First-principles data

[r2SCAN] Th₂Hg₃Sn₃(112) surface (space group Pmmm): work function φ = 3.9 eV
[r2SCAN] YNiAl₄ (space group Cmcm): intrinsic resistivity at 300 K = 18 μΩ·cm
[r2SCAN+rVV10] In₂BiSb(110) surface (space group I4̄2d): ionization potential = 4.5 eV
[r2SCAN] HfGe (space group Cmcm): rms electron velocity at the Fermi level = 5.79 10⁵ m/s, intraband plasma frequency for a-axis polarisation = 3.82 eV, ωp,b = 3.39 eV, plasma frequency ωp along c = 4.07 eV
[r2SCAN+U] Ba₅Y₈Mn₄O₂₁ (space group I4/m): elastic shear modulus = 61 GPa, tensile modulus = 156 GPa
[r2SCAN] Ba4Ag3Mn2O4S4 (space group Ibam): volume = 19 Å3/atom
[r2SCAN] V-phase Ti₄Ni₄Si₇(321) surface, spin polarisation off: surface energy σ = 2.1 J/m²
[r2SCAN] Mg₃TeSe₂ (space group Cmc2₁): theoretical smallest direct gap = 3.16 eV
[r2SCAN] BaPd₂Sn (space group Pnma): magnetic moment per atom = 0.0 μB per atom
[HSE06] neodymium(III) sulfate (space group C2/c): calculated density = 3.97 g/cm^3, ΔE vs. competing phases = -261 meV atom⁻¹ [experimental value: density = 3.961 g/cm³ (296 K, sample not very pure, pycnometry)]
[r2SCAN, with independent particles] 3R-calcium disilicide (space group R3̄m): extinction coefficient κ of the film at a wavelength of 365 nm = 2.43, n_film(365 nm) = 3.13
[r2SCAN] SrGa2S4 (space group Cccm): E_form = -1.4 eV per atom
[vdW-DF3-opt2] MgSb₂Te₄ (space group R3̄m): calculated density = 5.96 g/cm^3, ΔE vs. competing phases = 10 meV atom⁻¹
[r2SCAN] Tm3CS2 (space group Immm) (remark: 4f moments left out): magnetic moment per atom = 0.0 μB per atom
[PBEsol] BaSr₈Ca₄ (space group I4/m): calculated density = 2.66 g/cm^3, ΔE vs. competing phases = 18 meV atom⁻¹, electronic DOS g(EF) = 1.06 per eV per atom
[r2SCAN] Mn7GaN2 (space group P4/mmm) (remark: the magnetic order is undecided): site magnetic moment (max.) = 4.20 Bohr magnetons, magnetic polarization J = 0.92 T, magnitude of the spin polarization at the Fermi level = 45 %, energy gain of the FM state over the most stable alternative spin configuration = -96 meV per magnetic atom [experimental value: Mn3.5Ga0.5N (alloy, perovskite, Pm-3m): saturation moment per atom = 0.143 μB (0 K)]
[PBEsol] BaLaNb2O6 (space group P4/mmm): bulk modulus K = 192 GPa
[DD-r2SCANH with spin-orbit coupling] K2TeO3 (space group P-3): lowest direct band-to-band transition energy minus band gap in DD-r2SCANH = 0.20 eV
[phonons alone in r2SCAN, at 300 K] Ho₂IrCu (space group P2₁/m): electron λ_mfp (300 K, r2SCAN) = 4.4 nm
[HSE06] ferrous oxide (space group C2/c), temperature: 300, grain: 1: Γ_4ph/Γ_total of heat-carrying modes (300 K, BTE, HSE06) = 8.1 %, phonon mean free path at which the normalized cumulative κL reaches 0.5 (BTE with HSE06, T = 300 K) = 15.7 nm
[HSE06] defect chalcopyrite CdAl₂Te₄ (space group I4̄), carriers: electrons: smallest vertical energy difference, up to 5 eV, between the electron band and the next band near the conduction band edge in HSE06 = 0.35 eV
[r2SCAN] Nd₂RhAg(001) surface (space group P2₁/m): work function φ = 2.5 eV
[HSE06] HgCd4S5 (space group R3m): a-axis lattice thermal conductivity at 300 K (BTE, HSE06) = 5.12 W/(m·K), bb component of the lattice thermal conductivity tensor at 300 K (BTE with HSE06 force constants) = 5.12 W/(m·K), c-axis lattice thermal conductivity at 300 K from the Boltzmann transport equation with HSE06 = 2.52 W/(m·K), phonon mean free path at which the normalized cumulative κL reaches 0.5 (BTE with HSE06, T = 300 K) = 39.6 nm, average isotopically pure lattice thermal conductivity at 300 K (BTE, HSE06) = 4.40 W/(m·K), 4ph share of heat-carrying phonon scattering at T = 300 K in HSE06 = 30.3 %
[r2SCAN+rVV10] dipotassium oxalate (space group Pbam): E_form = -1.7 eV per atom [experimental value: formation enthalpy = -1347 kJ/mol (powder, 298.15 K, solution calorimetry)]